Calculations on Cu4Te3Se (Pmn2_1, #31) with r²SCAN yield an average volume per atom of 23.5 Å³ per atom.
With r2SCAN+rVV10, we obtain for Ti7HfN8 (Fm-3m, #225) an enthalpy of formation of -2.00 eV atom⁻¹.
With r²SCAN, we obtain for the AlMn5 (100) surface (Cmmm, #65) a surface energy per unit area of 1.67 J/m².
With r²SCAN, we obtain for the CuZrSi (210) surface (Pnma, #62) an adsorption energy E_ads of H at the r2SCAN level of -0.63 eV, an energy of adsorption of CH3 (r²SCAN meta-GGA) of 0.36 eV and a ΔE(H*) − ΔE(CH3*) computed with r2SCAN of -0.99 eV.
As measured, PbBi2Nb2O9 (Cmc21) has a volume of 13.79 Å³/atom (diffraction). With HSE06, we obtain for PbBi2Nb2O9 (Cmc21) an average volume per atom of 14.2 Å³ per atom.
Calculations on the (010) surface of In2V2O7 (C2/m) with r2SCAN+U+rVV10 yield a surface energy per unit area of 1.10 J/m².
With r²SCAN, we obtain for the Tc2WZr (100) surface (Fm-3m, #225) a surface energy per unit area of 2.97 J/m².
With r²SCAN, we obtain for GaFe (R-3m, #166) a bulk modulus of 129 GPa.
Calculations on fluorine in an interstitial position in Zr2HfN4 (Cmcm, #63) with r²SCAN yield a ΔV on adding one F atom of 13.5 Å3 and a M_tot(host cell + one F atom) − M_tot(host cell) of 0.00 Bohr magnetons.
With r²SCAN, we obtain for Ni21Y2B6 (Fm-3m, #225) a volumetric mass density of 8.27 g/cm³, a ΔE vs. competing phases of 17 meV/atom, a cohesive energy of 5.24 eV atom⁻¹ and a DOS at EF of 0.52 per eV per atom.
Calculations on SnAu2BaS4 (C222_1, #20) with HSE06 yield a calculated E_gap of 1.48 eV.
With r²SCAN, we obtain for the Zn2Pd3Sr (11-20) surface (P6/mmm, #191) a workfunction of 3.66 eV.
With r2SCAN+rVV10, we obtain for Cd2TeS (P3m1, #156) an average volume per atom of 29.6 Å³ per atom.
Calculations on Al4GaCu7 (P-1, #2) with r²SCAN yield a degree of elongation of the equilibrium particle shape of 1.02, a flatness of the Wulff construction of 1.04, a weighted surface energy γ̄ (Wulff shape) of 1.225 J/m², a nanoparticle formation energy (size 5 nm) of -0.050 eV atom⁻¹ and a Wulff crystal sphericity of 0.91.
Calculations on V7Ga8MgO24 (P-3m1, #164) with r2SCAN+U yield a volumetric mass density of 5.31 g/cm³ and a ΔE vs. competing phases of 66 meV/atom.
With r²SCAN, we obtain for hafnium titanate (HfTiO4) (P2_12_12, #18) a net magnetic moment μ of 0.00 μB/atom.